Simulation summary

Crystal; Symmetry; Case; Theory; Remark; Result; experimental value
AlGa2B3N6; Cm; -; WC; doubtful; mean electron mass 0.42 electron masses; -
Bi2Te2S; No. 160; two-dimensional structure, layer count 2; LDA; doubtful; ionization potential 4.0 eV; -
sillimanite (Al2SiO5); Pnma; -; r²SCAN; -; energy of formation -3.3 eV per atom; formation enthalpy = -618.4 kcal/mol (sillimanite, 298 K)
HfTiMo2Si4; No. 12; (100) face, 18.8-Å-thick slab; r²SCAN; -; surface energy 2.2 J/m²; -
Se (elemental selenium); No. 152; neutral V_Se, relative to the pure elements, supercell of 27 atoms; PBE+D3; doubtful: it includes the strain energy of another functional's geometry; defect formation energy 1.2 eV; -
In2SeS; No. 8; two-dimensional structure, layer count 2; PET-MAD-S 1.6+D3(BJ) (machine-learned potential); -; cleavage energy 0.5 J/m²; -
HfZr2Ti3N6; No. 8; S_N (next to 1 Hf, 3 Ti and 2 Zr), with 8.33% sulfur; r²SCAN; -; density of states within about 0.4 eV of the Fermi level 0.366 states/eV per atom; -
cuprite red copper oxide; -; (111) face, 9.8-Å-thick slab; RPBE; -; ionization potential 4.6 eV; ionisation energy = 5.78 eV ((111) face, 90 K, 6 eV laser photoemission)
HfZrTiN3; P3m1; -; PBEsol; -; "lattice constant a 3.136 Å; lattice constant c 7.639 Å"; -
AlN; R3m; Pb substituting for Al, under +2.25% of biaxial strain in the (111) plane, 1 in 16; r²SCAN; -; "net spin moment of the cell 1 μB; largest spin moment on one atom 0.162 μB"; -
Mo4S3Te5; No. 6; -; HSE06@PBE; -; computed band gap 1.0 eV; -
Mo2S3Se; No. 11; -; HSE06@PBE; -; computed smallest direct gap 1.847 eV; -
GaAl4P5; No. 8; neutral V_P (site 2 of 5), 30 atoms/cell; PBE0; -; "computed widest gap near the Fermi level 1.052 eV; computed gap between filled and empty levels 0.000 eV; largest spin moment on one atom 0.151 μB"; -
zinc-blende CdTe; F-43m; (110) surface, 11.5 Å film; PBE+D3; -; electron affinity 3.9 eV; CdTe (F-43m): electron affinity = 4.28 eV
Pd6GeSi2; No. 189; (10-10) face, 22.7-Å-thick slab; r²SCAN+rVV10; -; density of states within about 0.2 eV of the Fermi level 0.204 states/eV per atom; -
AlSb (aluminium antimonide); -; (110) slab, thickness of about 13 Å, with substitution of the outermost Sb by P; PBEsol; -; "mean distance to the nearest neighbour 2.522 Å; height between the outermost atoms 10.53 Å; distance from a replaced site to the nearest atom of the rest of the film 2.346 Å"; -